Simulation summary

formula	space group	system	method	result	experimental value
Hf2ON2	Pnma	-	HSE	computed band gap 0.88 eV	-
Mn3ZnP2	P-4m2	-	r²SCAN	largest atomic moment 3.59 μB; magnetisation 0.41 T; size of the spin polarisation at Fermi level 22 %; lead of parallel spins over the best other order -212.9 meV per magnetic atom	-
HfO2	P4_2/m	-	r²SCAN	formation energy -3.60 eV per atom	HfO2 (phase not stated): formation enthalpy -1118 kJ/mol (298 K)
FeCl	F-43m	-	r2SCAN+U+rVV10	computed band gap 0.43 eV	-
Ni3B2	Fm-3m	-	r²SCAN	largest atomic moment 0.90 μB; magnetisation 0.00 T; size of the spin polarisation at Fermi level 0.0 %; lead of parallel spins over the best other order -13 meV per magnetic atom	-
Li3LuO3	Pm-3m	-	HSE06, on r2SCAN's cells	HSE06 gap's slope with pressure -33.5 meV per GPa; slope of the HSE06 band gap with the logarithm of the volume 3.80 eV	-
Sr2Cd17	R-3m	-	r²SCAN	density 7.78 g/cm³; energy above competing phases 6 meV/atom; cohesive energy 1.33 eV/atom; states at Fermi level 0.37 per eV per atom	-
LaGdCoAlO6	Pm	-	r2SCAN+U	formation energy -3.10 eV per atom	-
NaI	Fm-3m	-	GGA-PBE	shear modulus 8.3 GPa; Young's modulus 21 GPa	shear modulus 8.59 GPa, Young's modulus 22 GPa
beta-MnO2	P42/mnm	-	r2SCAN+U	computed least direct gap 1.00 eV	band gap 0.26 eV (powder)
CrNiRh	Imm2	-	r²SCAN	formation energy -0.04 eV per atom	-
cubic perovskite CsHgF3	Pm-3m	-	r2SCAN+rVV10	bulk modulus 64 GPa	-
MoCrC2	P-6m2	-	GGA-PBE	bulk modulus 340 GPa	-
PrAu4Zn2	I4/mmm	-	r²SCAN	volume 18.8 Å³ per atom	-
V4Co2Ni3Si3	Amm2	-	r²SCAN	density 6.92 g/cm³; energy above competing phases 30 meV/atom; cohesive energy 5.15 eV/atom; states at Fermi level 0.68 per eV per atom	-
KNi4Se2	Cmmm	-	r2SCAN+rVV10	density 6.17 g/cm³; energy above competing phases 58 meV/atom; cohesive energy 4.12 eV/atom; states at Fermi level 0.56 per eV per atom	-
Ca7La2Os	R-3m	-	r²SCAN	density 2.96 g/cm³; cohesive energy 3.06 eV/atom	-
AlOCl	Pmmn	-	r²SCAN	electronic permittivity 2.93	-
HfZnPN	R-3m	-	r²SCAN	magnetic moment 0.00 μB per atom	-
Na2ThS3	C2/m	-	HSEsol	volume 23.8 Å³ per atom	-
ScOsSi	Pnma	-	r²SCAN	magnetic moment 0.00 μB per atom	-
RhTeCl	P2/m	-	r2SCAN+rVV10	volume 23.6 Å³ per atom	-
KLiS	P4/nmm	-	GW (G0W0 from r2SCAN)	computed band gap 5.17 eV	-
CoFeF6	P21/c	-	r2SCAN+U	volume 12.4 Å³ per atom	-
V2Ga	I4/mcm	-	GGA-PBE	magnetic moment 0.00 μB per atom	-
Mn3V3O8	C2/m	-	r²SCAN	volume 10.9 Å³ per atom	-
FeAuF6	R-3	-	r2SCAN linear response	magnon bandwidth by linear response 283 meV; Curie-Weiss temperature by linear response -403 K; spin-wave stiffness by linear response 831 meV Å²; mean-field Curie temperature by linear response 798 K	-
BeCO3	P42/mnm	-	r²SCAN	volume 11.9 Å³ per atom	-
Rh2As	Fm-3m	-	GGA-PBE	density 9.88 g/cm³; cohesive energy 5.26 eV/atom; states at Fermi level 0.37 per eV per atom	-
Be2PN3	Imm2	spin polarisation off	GGA-PBE	density 3.19 g/cm³; cohesive energy 5.43 eV/atom	-
NaNi2Mo2O10H3	C2/m	-	r2SCAN+U	formation energy -1.66 eV per atom	-
Ag3FeOF4	Pc	-	r2SCAN+U	volume 13.3 Å³ per atom	-